Computed values

r²SCAN run on Sr4Zn (Pm-3m, no. 221) finished: density = 2.754 g/cm³, mean distance to the nearest neighbour = 3.414 Å, lattice constant a = 6.306 Å, mean distance from the Zn site to its 6 nearest neighbours = 3.153 Å
PBEsol run on ZnCd3Te4 (R3m, no. 160) finished: formation energy = -0.37 eV/atom
optB86b-vdW run on Ni2Al (Cmc21, no. 36), under an applied pressure of 2.5 GPa finished: volume = 11.6 Å³/atom
optB88-vdW run on Ag2PdSn (P4/mmm, no. 123) (remark: doubtful: it includes the strain energy of another functional's geometry) finished: energy of mixing from Pd3Sn and Ag3Sn in the Pm-3m structure = 0.660 meV/atom
HSE06 run on MgZnSeS (Pna21, no. 33) finished: energy of mixing from MgZnS2 and MgZnSe2 in the Pna21 structure = 1.002 meV/atom
PBEsol run on Zn4CdS3Se2 (I4mm) finished: density of states within about 0.2 eV of the Fermi level = 0.116 states/eV per atom
HSE06+D3(BJ) run on MgCd2Cl6 (C2/m, no. 12) finished: computed band gap = 5.23 eV
SevenNet-0 (machine-learned potential) run on KNO3 (potassium nitrate) (R3m, no. 160) finished: volume = 16.4 Å³/atom; vs experimental value: volume 15.92 Å³/atom (diffraction)
HSE06 run on In2AlAs2Sb (P3m1) (remark: without LO-TO splitting) finished: highest zone-center phonon frequency = 324 cm-1
rSCAN run on Sn3Ge5 (Cm), +3% biaxial strain in the (001) plane, other dimensions held finished: computed band gap = 0.00 eV
PET-OMat-S (machine-learned potential) run on BeZnGe2N4 (I-4) finished: volume = 10.5 Å³/atom
vdW-DF-cx run on In6Al2O (Fm-3m, no. 225) finished: density of states within about 0.2 eV of the Fermi level = 0.467 states/eV per atom
MACE-MPA-0 (machine-learned potential) run on Ag3CoAl4 (P4/mmm, no. 123) finished: volume = 15.2 Å³/atom
PBEsol run on HfTi2Sn (Pmmm, no. 47) finished: Poisson's ratio (Hill average) = 0.290, longitudinal speed of sound in a polycrystal = 4.710 km/s, transverse speed of sound in a polycrystal = 2.563 km/s, elastic Debye temperature = 320.7 K
AM05 run on Hf2RuCu (Fm-3m) finished: lowest optical phonon at the zone centre (negative if imaginary) = 122.3 cm⁻¹
HSE06 run on SrGaP (P4/nmm, no. 129) finished: volume = 27.4 Å³/atom
CHGNet 0.3.0+D3(BJ) (machine-learned potential) run on Na2AuCoO4 (Cm, no. 8) (remark: doubtful: it relaxed to a cell whose proportions differ from the given one's by over 8%) finished: shear modulus (Hill average) = 12.88 GPa, Young's modulus (Hill average) = 35.19 GPa, Poisson's ratio (Hill average) = 0.366, longitudinal speed of sound in a polycrystal = 3.278 km/s, transverse speed of sound in a polycrystal = 1.506 km/s, elastic Debye temperature = 212.8 K
r²SCAN run on MnCoZn4 (P4/mmm, no. 123), uniaxial strain ∥ [100]: -1% finished: computed band gap = 0.00 eV
vdW-DF-cx run on diamond-cubic Ge (Fd-3m), at 3 GPa finished: volume = 22.0 Å³/atom; vs experimental value: Ge (Fd-3m) at ambient pressure: volume 22.63 Å³/atom (298 K, diffraction)
MACE-MPA-0 (machine-learned potential) run on HfPtSi (P-62m) finished: volume = 16.2 Å³/atom; vs experimental value: HfPtSi (Pnma): volume 15.91 Å³/atom (diffraction)
r²SCAN run on W2IrPt (Cmmm) finished: formation energy = -0.23 eV/atom
PBEsol+D3 run on Cu2C4N2H4IBr (P1, no. 1) (remark: doubtful) finished: hole mass (harmonic mean over directions) = 0.956 m_e
PET-OMat-S (machine-learned potential) run on Sr3S2Se (P-3m1, no. 164) finished: shear modulus (Hill average) = 30.03 GPa, Young's modulus (Hill average) = 73.62 GPa, elastic constant C11 = 82.18 GPa, elastic constant C12 = 22.96 GPa, elastic constant C13 = 28.76 GPa, elastic constant C33 = 77.48 GPa
LDA run on YZrCu2In2 (P-6m2, no. 187) finished: computed band gap = 0.00 eV